Simulation summary

Formula	Symmetry	measured	Theory	K_0 [GPa]
LiAu₂	Cmcm, No. 63	-	r²SCAN	98
LiTlIn₂Se₄	R-3m, No. 166	-	r²SCAN+rVV10	48
Al₃RhO₆	Pc, No. 7	-	r²SCAN	251
Ta₆PdTe	Cmcm, No. 63	-	PBEsol	155
CsYSc₃Ru₃Sn	I-4m2, No. 119	-	r²SCAN	39
Sm₂Zr₂O₅S₂	I4/mmm, No. 139	-	r²SCAN	137
monoclinic Ga₂S₃	Cc, No. 9	bulk modulus 49 GPa (powder, high-pressure X-ray diffraction data of Lai et al.)	r²SCAN	39
Ti2W3N5	C2/m	-	r²SCAN	315
Ti₄WC₄N	C2/m, No. 12	-	r²SCAN	296
K2MgAlGe2	P-4m2	-	PBEsol	23
ScTiPd2	Fm-3m	-	r²SCAN	137
PbCl₄	C2/c, No. 15	-	r²SCAN+rVV10	10
KTh₂Ga₂Ge₂N₂	P-3m1, No. 164	-	r²SCAN+rVV10	49
TlLa₄AlTiTa₄O₂₀	P2₁, No. 4	-	r²SCAN	142
Ca4Ni3V(P2O7)4	P1	-	r²SCAN+U	81
Mn2C	Pbcn	-	r²SCAN	155